tetragonal TaHfSe (space group P4/nmm) by r2SCAN+rVV10 → ρ_calc 12.21 g/cm^3, energy above the lowest-energy combination of other phases 44 meV/atom, energy of cohesion 6.78 eV atom⁻¹, DOS at EF 0.62 per eV per atom
HgAu2SnTe2Se2 (space group C2) by HSE06+D3 → magnetization M 0.00 μ_B/atom
hexagonal Gd₅Sb₃ (space group P6₃/mcm) by r2SCAN+rVV10 → ρ_calc 8.45 g/cm^3, energy above the lowest-energy combination of other phases 4 meV/atom, energy of cohesion 4.85 eV atom⁻¹, DOS at EF 0.46 per eV per atom
hexagonal GdHI₂ (space group P6₃/mmc) by r2SCAN+rVV10 → interlayer sliding barrier 1.15 meV/Å^2
orthorhombic Pt₃MoSi₄ (space group Pnma), isolated Bi solute atom by r2SCAN → dissolution energy of bismuth 2.24 eV, dissolution energy of bismuth at saturation 2.24 eV, misfit volume of Bi 14.1 Å^3
Cu72AgSi23 (space group P-6m2) by PBEsol → magnetization M 0.00 μ_B/atom
rhombohedral Pd₂Se₃ (space group R3̄m), (0001) slab by r2SCAN+rVV10 → surface formation energy 0.30 J m-2
cubic BiAuPd₂ (space group Fm3̄m), (331) slab by RPBE → surface formation energy 0.60 J m-2
monoclinic NbFeS₃ (space group P2₁/m) by r2SCAN+rVV10 → magnetization M 0.00 μ_B/atom
B1 calcium oxide by r2SCAN → formation enthalpy -3.22 eV atom⁻¹ [measured: formation enthalpy = -635.1 kJ/mol, or -3.291 eV/atom (cubic, 298 K)]
thortveitite-type zinc pyrovanadate by PBEsol → mean surface energy of the equilibrium morphology 0.47 J m-2, percentage of total facet area from the dominant form in the equilibrium morphology 38 %, flatness of the Wulff construction 1.02, elongation of the Wulff polyhedron 1.21, sphericity Ψ of the equilibrium particle shape 0.90, formation energy of a 5 nm nanoparticle -2.005 eV atom⁻¹
hexagonal Ni₂CaSi (space group P6₃/mmc) by LDA → V/N 15.8 Å^3/atom [measured: volume = 17.16 Å³/atom (diffraction)]
tetragonal Bi₃Ca₅O (space group I4/mcm) by r2SCAN → shear modulus of elasticity 18 GPa, elastic modulus (E) 46 GPa
rhombohedral SnTi₉Sc₈B₃₆ (space group R3̄m) by r2SCAN → formation enthalpy -0.91 eV atom⁻¹
orthorhombic Ga₂NiCe (space group Cmmm) by r2SCAN → calculated bandgap energy 0.00 eV
Co5Al (space group P-62m) by r2SCAN → magnetization M 1.41 μ_B/atom
orthorhombic W₅Ta₆Ti (space group Immm), (100) slab by r2SCAN+rVV10 → work function 4.90 eV
trigonal Au₂PdTe₆ (space group P3̄1m), (101̄1) slab by r2SCAN+rVV10 → work function 5.00 eV
monoclinic W₂NdRbO₈ (space group C2/c) by r2SCAN → V/N 14.0 Å^3/atom
tetragonal Sn₃Ge (space group P4̄m2), (112) slab by r2SCAN+rVV10 → surface formation energy 0.86 J m-2
SrCu2GeS4 (space group I-42m) by HSE06 → formation enthalpy -0.91 eV atom⁻¹
orthorhombic Cd₄Te₃Se (space group Pmm2), neutral Se-site vacancy (VSe), Se-rich by r2SCAN+rVV10 → defect formation energy 2.96 eV
TlCdI3 (space group Pnma) by r2SCAN+rVV10 → ρ_calc 6.41 g/cm^3, energy above the lowest-energy combination of other phases 2 meV/atom, energy of cohesion 2.30 eV atom⁻¹
trigonal Mg₂BaN₂ (space group P3̄m1), (101̄2) slab by r2SCAN → surface formation energy 0.67 J m-2